Simulation summary

r2SCAN predicts that diindium trisulfide [C2/m] has a gap slope with pressure of 88.1 meV/GPa, a computed gap slope with log volume of -5.30 eV, a computed least direct gap slope with log volume of -5.25 eV and a hydrostatic bulk modulus of 60.2 GPa. Experimentally, In2S3 (I41/amd) has a bulk modulus of 57 GPa (powder, 300 K, synchrotron X-ray diffraction in a diamond anvil cell). Experimentally, In2S3 (spinel, Fd-3m) has a pressure slope of the gap of 76 meV/GPa (298 K, indirect gap, optical absorption).
r2SCAN predicts that GdRuO4 [C2/c] has a gap slope with pressure of -9.1 meV/GPa, a computed gap slope with log volume of 1.45 eV, a computed least direct gap slope with log volume of 1.30 eV, a log moment slope with log volume of 0.07 and a hydrostatic bulk modulus of 160 GPa.